## hcp ruthenium (No. 194)
PBE results
mean Fermi velocity ⟨vF⟩: 6.936 10⁵ m/s
Drude plasma energy ħω_p averaged over directions: 8.913 eV
basal-plane Drude plasma energy ħω_p: 8.577 eV
bare c-axis plasma frequency ωp,c: 9.549 eV
ρ × λ (directional average): 4.566 10⁻¹⁶ Ω m²
ρ0λ within the basal plane: 5.086 10⁻¹⁶ Ω m²
experiment: Ru (P63/mmc): product of resistivity and mean free path 5.06 10⁻¹⁶ Ω m² (film, by Fuchs' model, Fuchs-Sondheimer fit of resistivity against thickness)

## NiAg (R-3m), on the lattice of NiCu
PBEsol results
mean Fermi velocity ⟨vF⟩: 3.783 10⁵ m/s
largest on-site spin moment: 0.000 Bohr magnetons

## B2 CaPd
SCAN results
remark: doubtful
mean Fermi velocity ⟨vF⟩: 7.195 10⁵ m/s

## silicon (No. 194)
PBEsol results
remark: doubtful
mean Fermi velocity ⟨vF⟩: 14.11 10⁵ m/s

## hcp nickel
SCAN results
remark: doubtful
mean Fermi velocity ⟨vF⟩: 3.422 10⁵ m/s

## Ag1 Co1 Zn2 (No. 123), +1% biaxial strain in the (001) plane
PBEsol results
mean Fermi velocity ⟨vF⟩: 5.079 10⁵ m/s

## Au3Cd (Fm-3m)
PBEsol results
remark: doubtful
mean Fermi velocity ⟨vF⟩: 13.96 10⁵ m/s

## WC-type vanadium nitride (No. 187), +1% uniaxial strain along [1-100]
LDA results
mean Fermi velocity ⟨vF⟩: 2.522 10⁵ m/s
energy difference ΔE with respect to the unstrained lattice: 1.584 meV/atom
axial stress under uniaxial loading (tensile positive): 6.029 GPa

## InSe (P63/mmc)
PBEsol results
remark: doubtful
mean Fermi velocity ⟨vF⟩: 6.473 10⁵ m/s

## L12 Pt3Ga (Pm-3m)
LDA results
mean Fermi velocity ⟨vF⟩: 3.617 10⁵ m/s
Voigt–Reuss–Hill shear modulus: 98.13 GPa
Young's modulus E in the Hill approximation: 262.1 GPa
single-crystal elastic constant C11: 366.9 GPa
single-crystal elastic constant C12: 215.3 GPa
single-crystal elastic constant C44: 116.6 GPa

## As1 In2 N1 (No. 115), -3% biaxial strain in the (001) plane, other dimensions held
PBEsol results
mean Fermi velocity ⟨vF⟩: 3.143 10⁵ m/s
energy difference ΔE with respect to the unstrained lattice: 23.25 meV/atom
average in-plane stress (tensile positive): -6.255 GPa

## Ag1 Pt3 (No. 65), -1% uniaxial strain along [001]
PBEsol results
remark: doubtful
mean Fermi velocity ⟨vF⟩: 4.644 10⁵ m/s

## Hf1 Mn1 Os1 V1 (No. 216)
r²SCAN results
mean Fermi velocity ⟨vF⟩: 3.994 10⁵ m/s

## Ag3 Ni1 (No. 139)
PBEsol results
mean Fermi velocity ⟨vF⟩: 5.480 10⁵ m/s

## AgCuAu (I4mm)
LAK results
remark: doubtful
mean Fermi velocity ⟨vF⟩: 10.96 10⁵ m/s

## Au1 Co1 Nb1 Y1 (No. 38), at 12 GPa
PBEsol results
mean Fermi velocity ⟨vF⟩: 3.339 10⁵ m/s

## Nb1 P2 Ta1 (No. 25), -0.8% uniaxial strain along [010]
PBEsol results
remark: doubtful
mean Fermi velocity ⟨vF⟩: 3.361 10⁵ m/s

## Au1 In1 Te2 (No. 156)
r²SCAN results
remark: doubtful
mean Fermi velocity ⟨vF⟩: 3.262 10⁵ m/s

## Ti2Ag (I4/mmm), at 1.5 GPa
SCAN results
mean Fermi velocity ⟨vF⟩: 3.779 10⁵ m/s

## palladium monogermanide (No. 194)
MS2 results
remark: doubtful
mean Fermi velocity ⟨vF⟩: 6.983 10⁵ m/s

## HfN (P63/mmc), at 10 GPa
LAK results
remark: doubtful
mean Fermi velocity ⟨vF⟩: 5.282 10⁵ m/s

## Ag1 Au2 In1 (No. 187)
PBEsol results
remark: doubtful
mean Fermi velocity ⟨vF⟩: 10.38 10⁵ m/s

## CsCl-type LiAg (No. 221)
WC results
remark: doubtful
mean Fermi velocity ⟨vF⟩: 8.942 10⁵ m/s

## Cu3 Sn1 (No. 187)
RPBE results
remark: doubtful
mean Fermi velocity ⟨vF⟩: 7.982 10⁵ m/s